{"compound": "ordered Cd0.75Zn0.25Se", "space_group": "#6", "system": "+2.4% uniaxial deformation along [100]", "method": "HSE06@PBE", "calculated lowest direct bandgap [eV]": 1.392}
{"compound": "CoSi", "space_group": "#225", "method": "DFT-r2SCAN", "average DOS within approximately ±0.2 eV of the Fermi level [states/eV per atom]": 0.661, "mean carrier speed at the Fermi energy [10⁵ m/s]": 4.850}
{"compound": "ordered W0.5Mo0.5S2", "system": "two-dimensional structure, +1.5% uniaxial strain along the shortest lattice vector, other dimensions fixed", "method": "DFT-PBEsol", "me* [m0]": 0.39}
{"compound": "B2NP", "space_group": "#35", "method": "PBE+D3(BJ)", "mh* (harmonic average over directions) [m0]": 0.466}
{"compound": "WMoO6", "space_group": "Cmmm", "method": "DFT-r2SCAN", "mean atomic volume [A^3/atom]": 14.9}
{"compound": "Y2C2IBr", "system": "two-dimensional structure", "method": "DFT (LDA)", "remark": "doubtful", "work function φ [eV]": 4.84}
{"compound": "NiPtGeSi", "space_group": "#6", "system": "-1.5% equibiaxial strain in (010), other strain components zero", "method": "DFT-PBE", "⟨dNN⟩ [angstrom]": 2.365, "distance from platinum to the closest atom in its first coordination shell [angstrom]": 2.427, "longest Pt bond length in the first coordination shell [angstrom]": 2.926}
{"compound": "ilmenite-type ZnTiO3", "space_group": "R-3", "method": "rigid-ion Morse (force field)", "mean atomic volume [A^3/atom]": 10.4}
{"compound": "rutile (TiO2)", "method": "DFT-PBEsol", "remark": "doubtful", "static relative permittivity": 441.3, "observed": "static permittivity 114 (rutile, powder state)"}
{"compound": "CdIBr", "space_group": "#129", "method": "WC", "calculated energy band gap [eV]": 0.00}
{"compound": "BiLiSe2", "space_group": "#166", "method": "DFT-r2SCAN", "calculated density [g/cm3]": 6.414, "⟨dNN⟩ [angstrom]": 2.867, "unit-cell parameter a [angstrom]": 4.114, "length of lattice vector c [angstrom]": 19.81, "average nearest-neighbor distance at the 6-coordinate Li site [angstrom]": 2.841}
{"compound": "Hf2ZrBa3O9", "space_group": "#123", "method": "SevenNet-l3i5 (machine-learned potential)", "mean atomic volume [A^3/atom]": 15.0}
{"compound": "Sc2Eu2O5", "space_group": "#46", "method": "PBE+U", "net magnetic moment μ [μB/atom]": 1.56}
{"compound": "calcio-olivine (Ca2SiO4)", "system": "ε_biax = -1% in the (100) plane", "method": "PET-OMat-S (machine-learned potential)", "mean atomic volume [A^3/atom]": 14.0, "observed": "unstrained Ca2SiO4 (Pnma): volume 13.72 Å³/atom (diffraction)"}
{"compound": "NbBiO4", "space_group": "#119", "system": "5 GPa", "method": "DFT-r2SCAN", "mean atomic volume [A^3/atom]": 15.5, "observed": "NbBiO4 (P-1) at ambient pressure: volume 13.55 Å³/atom (diffraction)"}
{"compound": "Zn2Cd3Mg3S8", "space_group": "#12", "system": "3 GPa", "method": "DFT-PBE", "mean atomic volume [A^3/atom]": 18.0}